According to r²SCAN, Al8AgCa3 (space group R3m, #160) has an interband part of Im ε(ω) at a photon energy of 3 eV of 12 and an interband part of Im ε(ω) at a photon energy of 5 eV of 4.5.
At the r²SCAN level, ThRe4Si2 (space group Pnnm) shows a V_zz at the Th nucleus of -11.2 ×10²¹ V/m², a Th-site field-gradient asymmetry parameter of 0.77, a Th NQCC (absolute value) of 843 MHz and a highest pure quadrupole resonance frequency of thorium of 232 MHz.
According to r²SCAN, Pt4Zr3 (space group R-3, #148) has a spectral reflectance R(λ) at 450 nm of 45 %, a spectral reflectance R(λ) at 550 nm of 51 %, a spectral reflectance R(λ) at 633 nm of 54 % and a spectral reflectance R(λ) at 650 nm of 55 %.
At the r²SCAN level, langasite-type CNGS shows a Ga 4s orbital occupancy per atom of 0.5, a VBM-referenced center of mass of the occupied Ga 4s partial DOS of -5.59 eV, a Ga 4p orbital occupancy per atom of 0.8, a VBM-referenced center of mass of the occupied Ga 4p partial DOS of -3.40 eV, a Nb 4d orbital occupancy per atom of 2.5 and a VBM-referenced center of mass of the occupied Nb 4d partial DOS of -3.32 eV.
According to r²SCAN, Al2MgGeN4 (space group I-42m, #121) has an in-plane (ab) electron effective mass of 0.29 m_e and an electron effective mass m_e* along the c direction of 0.52 m_e.
According to r²SCAN, Ru5PdAl6 (space group Immm) has a wavelength of the dip in R(λ) of 620 nm and a reflectivity at the dip of 34 %.
At the r²SCAN level, Hg3Tl2S2 (space group Cmmm) shows a r²SCAN bandgap excluding SOC of 0.50 eV.
According to r2SCAN+rVV10, wurtz-stannite AgCd2GaSe4 (space group Pmn21) has a DOS effective mass m_d* of the conduction band of 0.10 m_e, an effective density of states for electrons at T = 300 K of 8.2e+17 cm^-3, a splitting between the lowest and second-lowest conduction bands of 1.35 eV, a hole effective mass m_h* of 0.81 m_e, a hole DOS effective mass of 1.1 m_e and an effective density of states for holes at T = 300 K of 2.9e+19 cm^-3.
According to r2SCAN+rVV10, GaK3Cs6Sb4 (space group P6_3/mmc, #194) has an atomic volume of 42.3 Å³/atom. When it is measured, the volume is 42.82 Å³/atom (diffraction).
According to r²SCAN, RbAsIF3 (space group P-1, #2) has an average Bader volume of Rb of 28.5 Å3, an average Bader volume of As of 15.9 Å3, an average Bader volume of I of 53.3 Å3 and an average Bader volume of F of 16.1 Å3.
According to r²SCAN, Lu2BaK7B15O30 (space group R32, #155) has a band gap pressure coefficient of 7.8 meV/GPa, a calculated hydrostatic deformation potential of the gap (dE_g/dlnV) of -0.46 eV, a calculated direct band gap deformation potential ∂E_g,dir/∂ln V of -0.42 eV and a bulk modulus of elasticity of 58.9 GPa.
According to r²SCAN, AlRh4La2Ge3 (space group P-4m2, #115) has an interband part of Im ε(ω) at a photon energy of 0.5 eV of 68, an interband part of Im ε(ω) at a photon energy of 0.75 eV of 54, an interband part of Im ε(ω) at a photon energy of 1 eV of 36, an interband part of Im ε(ω) at a photon energy of 1.25 eV of 23, an interband part of Im ε(ω) at a photon energy of 1.5 eV of 18 and an interband part of Im ε(ω) at a photon energy of 2 eV of 14.
At the r²SCAN level, VNi3Ir (space group Cm) shows an average Bader volume of V of 8.9 Å3, an average Bader volume of Ni of 10.9 Å3 and an average Bader volume of Ir of 17.1 Å3.
According to r²SCAN, U2Pt2In (space group P4/mbm) has a largest magnetic moment from the spin density integrated over an atomic sphere of 2.17 Bohr magnetons and a min E(other magnetic orders) − min E(altermagnetic orders) of -17 meV per magnetic atom.
According to r2SCAN+rVV10 shifted to the HSE06 gap, C18H4F4N4S4 (space group P-1, #2) has a real part of the refractive index at 589 nm with the electric field 40° off the a axis of 1.66, a refractive index at 589 nm in a direction 16° from the b axis of 2.14 and a principal index of refraction at λ = 589 nm with vibration direction 37° from c of 4.69.
At the r²SCAN level, AuGe2SiP4 (space group Fmm2, #42) shows an Au 5d contribution to N(E_F) in states per eV per Au atom of 0.052, a Ge 4s contribution to N(E_F) in states per eV per Ge atom of 0.12, a Ge 4p contribution to N(E_F) in states per eV per Ge atom of 0.15, a Si 3p contribution to N(E_F) in states per eV per Si atom of 0.052 and a P 3p contribution to N(E_F) in states per eV per P atom of 0.13.
According to r²SCAN, BiAuPd (space group Cmcm, #63) has an interband part of Im ε(ω) at a photon energy of 3 eV of 14 and an interband part of Im ε(ω) at a photon energy of 5 eV of 5.7.
According to HSE06, wurtz-stannite MgCu2SiS4 has a calculated direct band gap of 3.07 eV and a calculated band gap including spin-orbit coupling of 3.06 eV. Measurements on MgCu2SiS4 (Pmn21) find a band gap of 3.2 eV (orthorhombic).
According to r2SCAN+rVV10, 121Sb Mössbauer spectroscopy of MgSb2Te4 (space group C2/m, #12) has a chemical isomer shift of antimony with respect to InSb of -6.81 mm/s, a Sb Mössbauer quadrupole coupling constant e²qQ of -1.34 mm/s, a V_zz at the Sb nucleus of 3.07 ×10²¹ V/m² and a Sb-site field-gradient asymmetry parameter of 0.60.
At the r2SCAN+rVV10 level, NbCu3Te3S (space group R3m, #160) shows a shear modulus of 26.5 GPa, an E-modulus of 65.4 GPa, a Poisson's ratio ν of 0.23, a density ρ of 5.95 g/cm³, a bulk modulus of elasticity of 40.2 GPa and a universal anisotropic index of 0.12.
At the r²SCAN level, Al2Rh4CrSc (space group P4/mmm, #123) shows a Rh-site field-gradient asymmetry parameter of 0.91.
At the r2SCAN+rVV10 level, Ho2NdCs3Se6 (space group C2/m, #12) shows a CBM effective mass of 0.47 m_e.
According to HSE06, Pb2CuB2O6 (space group P2_1/c, #14) has a largest absolute integrated magnetization in any Cu atomic sphere of 0.74 Bohr magnetons.
At the r²SCAN level, MoNb2Ta (space group I4/mmm, #139) (remark: metallic, and in good metals electrons carry most of the heat) shows a Pugh's ratio B/G of 4.42, a longitudinal acoustic velocity of 4.86 km/s, a shear wave velocity of 2.02 km/s, an average sound speed v_avg of 2.29 km/s, a θ_D of 263 K and an amorphous limit of the lattice thermal conductivity of 0.74 W/(m·K).